Calculated properties

Compound & Symmetry & measured & Theory & Volume [Å³/atom] \\
\hline
zincblende zinc sulphide & F$\bar{4}$3m, no. 216 & volume = 19.78 Å³/atom (diffraction) & PBEsol & 19.2 \\
HfMoVC$_2$ & R3m, no. 160 & - & r2SCAN & 12.0 \\